DFT results

rhombohedral Dy1 O4 Pa1 (space group R-3m); DFT (r2SCAN); atomic volume: 13 Å3/atom
orthorhombic Ge1 Ti3 (space group Cmcm); DFT (r2SCAN); atomic volume: 17 Å3/atom
patronite VS4 (space group C2/c); r2SCAN+rVV10; atomic volume: 21 Å3/atom [lab value: volume = 20.99 Å³/atom (diffraction)]
trigonal H1 Na1 O9 S1 Se1 Sr2 (space group P3_121); DFT (r2SCAN); atomic volume: 13 Å3/atom
hexagonal Hf1 Li2 N2 (space group P6_3mc); DFT (r2SCAN); atomic volume: 10 Å3/atom
Ca2CrN3 (space group C2/c); DFT (r2SCAN); atomic volume: 14 Å3/atom [lab value: Ca2CrN3 (P-1): volume = 13.78 Å³/atom (173 K, diffraction)]
rhombohedral Au1 C2 Nb2 S1 Ta1 (space group R3m); DFT (PBEsol); atomic volume: 14 Å3/atom
monoclinic As3 Co1 Fe4 Se1 (space group Cm); DFT (r2SCAN); atomic volume: 16 Å3/atom
rhombohedral I1 Pb1 Sb1 Se1 Te1 (space group R-3m); r2SCAN+rVV10; atomic volume: 33 Å3/atom
triclinic F12 Pd1 V2 (space group P-1); r2SCAN+U+rVV10; atomic volume: 12 Å3/atom
cubic Cu4 In3 Sn1 Zr4 (space group P-43m); DFT (r2SCAN); atomic volume: 20 Å3/atom
RhPtAs4 (space group P21/c); DFT (r2SCAN); atomic volume: 18 Å3/atom